* Si1 Y3 [Pm3̄m]: OFR2 cell volume per atom 24.6 Å³/atom
* ordered AgCl₀.₇₅Br₀.₂₅ [I4̄2m]: r2SCAN+D3(BJ)-ATM cell volume per atom 27.3 Å³/atom
* Co3 Cr1 Ni1 [Cm]: r²SCAN (remark: doubtful) cell volume per atom 11.1 Å³/atom
* Rh7 Ti1 [Fm3̄m], (001) biaxial strain, ε = +3%: optB88-vdW cell volume per atom 14.7 Å³/atom
* IrN2 [Pnnm]: GGA-PBEsol cell volume per atom 9.0 Å³/atom
* Cs1 H1 K2 Te1 [P4/mmm]: PET-MAD-S 1.6 (machine-learned potential) cell volume per atom 34.3 Å³/atom
* C1 Ge3 [P3m1]: GGA-PBEsol cell volume per atom 18.4 Å³/atom
* Au1 Cd1 [Pnma]: r²SCAN cell volume per atom 18.7 Å³/atom [observed: Au1 Cd1 (Pm-3m): volume 18.30 Å³/atom (diffraction)]
* ordered In₀.₅Ga₀.₅S [Pmn2₁]: GGA-PBEsol (remark: doubtful: it relaxed to a cell whose proportions differ from the given one's by over 8%) cell volume per atom 21.2 Å³/atom
* Br2 Hf2 Hg1 I2 [C2/m]: r²SCAN cell volume per atom 32.5 Å³/atom
* Cd1 Mg6 W3 Zn2 [Fmmm]: r²SCAN cell volume per atom 17.2 Å³/atom
* chalcopyrite CuGaTe₂, uniaxial [110] strain of -1.5%: r2SCAN+SOC cell volume per atom 27.2 Å³/atom
* Cl4 In1 Na1 [I4̄]: r²SCAN (remark: doubtful: two programs disagree under PBEsol) cell volume per atom 33.5 Å³/atom
* Heusler TiCo₂Al [Fm3̄m]: r²SCAN cell volume per atom 12.2 Å³/atom
* ordered W₀.₈Mo₀.₂N [P6̄m2]: MACE-MPA-0 (machine-learned potential) cell volume per atom 9.9 Å³/atom
* B1 Ir1 [Cmcm]: LDA cell volume per atom 10.1 Å³/atom
* Cu2 Fe2 S1 Te3 [C2]: GGA-PBEsol (remark: not the ground state) cell volume per atom 21.1 Å³/atom
* S1 Se1 Zr1 [P2₁/m], (100) biaxial strain, ε = -0.75%: PET-OMAD-S+D3(BJ) (machine-learned potential) cell volume per atom 21.4 Å³/atom
* Ba1 Ga1 Hg1 Zn2 [Imm2], external pressure of 2 GPa: r²SCAN cell volume per atom 22.6 Å³/atom
* AlBN2 [R3m]: LDA cell volume per atom 8.0 Å³/atom
* α-NaFeO2-type SrHfN₂ [R3̄m]: GGA-PBEsol cell volume per atom 14.0 Å³/atom
* Au2 Cu3 Sn1 [C2/m]: GGA-PBEsol cell volume per atom 15.2 Å³/atom
* Cu3 O1 [P6₃22]: MACE-MPA-0 (machine-learned potential) cell volume per atom 11.5 Å³/atom
* Ba2 O6 Sn1 Ti1 [Fm3̄m]: LDA cell volume per atom 12.9 Å³/atom
* Cr1 Hf1 Mo3 Zr1 [R3m]: LDA cell volume per atom 16.5 Å³/atom
* Al1 Ga1 N1 P1 [Pmn2₁]: PBEsol+D4 cell volume per atom 14.9 Å³/atom
* Ag1 Co2 Zr2 [Immm], (001) biaxial strain, ε = -0.75%: HSE06 (remark: doubtful: it relaxed to a cell whose proportions differ from the given one's by over 8%) cell volume per atom 17.5 Å³/atom
* MgBeSi2As4 [I-4]: r2SCAN+rVV10 cell volume per atom 21.0 Å³/atom
* As1 Ni1 Pd1 [P6̄2m]: HSE06 cell volume per atom 13.5 Å³/atom
* As1 Ga3 In1 N3 [Cm], (010) biaxial strain, ε = +3%: GFN1-xTB (tight binding) cell volume per atom 16.5 Å³/atom
* K2 Se1 Sn1 Te3 Zn1 [Cm]: HSE06 cell volume per atom 35.7 Å³/atom
* Te1 Ti3 [Pm3̄m]: r2SCAN+SOC cell volume per atom 17.6 Å³/atom